First-principles data

1. WTiN2 (P3m1, #156): MS2 (remark: doubtful: it includes the strain energy of another functional's geometry) relative energy taking the P-6m2 atomic ordering with 8% unlike-species pairs as zero -103.9 meV/atom
2. Pb3Ga7Mn2 (C2/c, #15): DFT-PBE largest on-site spin moment 2.720 μ_B
3. Hf4CaO8 (R-3m, #166): DFT-PBEsol mean atomic volume 15 Å³/atom
4. AlTaO4 (P-1), P-1 order with 53% unlike pairs: DFT-PBE mean atomic volume 12 Å³/atom [measured: AlTaO4 (C2/m): volume = 11.73 Å³/atom (diffraction)]